{"formula": "silver metavanadate", "sg": "Fd-3m", "xc": "PET-MAD-S 1.6+D3(BJ) (machine-learned potential)", "K0 [GPa]": 153}
{"formula": "Hf₂Zr₂NbN₅", "sg": "R3m", "xc": "SevenNet-0 (machine-learned potential)", "K0 [GPa]": 279}
{"formula": "InGaAl₂Se₆", "sg": "R3", "xc": "MACE-MPA-0 (machine-learned potential)", "K0 [GPa]": 63}
{"formula": "V₂MnCoSb₂", "sg": "R3m", "xc": "GGA-PBE", "K0 [GPa]": 155}
{"formula": "In₂MnF₄", "sg": "I4/mmm", "xc": "CHGNet 0.3.0 (machine-learned potential)", "K0 [GPa]": 36}
{"formula": "In₃GaTeSe₃", "sg": "Pm", "xc": "PBE+D3(BJ)", "K0 [GPa]": 27}
{"formula": "boron arsenide", "sg": "P-6m2", "xc": "LDA", "K0 [GPa]": 64, "experiment": "BAs (zinc blende, F-43m): bulk modulus = 148 GPa"}
{"formula": "In₂Al₂P₃Sb", "sg": "Amm2", "case": "Ima2 atomic arrangement", "xc": "PET-MAD-S 1.6+D3(BJ) (machine-learned potential)", "K0 [GPa]": 66}
{"formula": "TiTaC₂", "sg": "P4/mmm", "xc": "PET-OMAD-S (machine-learned potential)", "K0 [GPa]": 271}
{"formula": "Ga2PSb", "sg": "P-4m2", "xc": "optB88-vdW", "K0 [GPa]": 53}
{"formula": "CsBr", "sg": "P63/mmc", "xc": "GGA-PBE", "K0 [GPa]": 8, "experiment": "CsBr (Pm-3m): bulk modulus = 16.7 GPa"}
{"formula": "rock-salt SnS", "sg": "Fm-3m", "xc": "vdW-DF2", "K0 [GPa]": 47, "experiment": "SnS (Pnma): bulk modulus = 36.6 GPa (synchrotron powder XRD under pressure)"}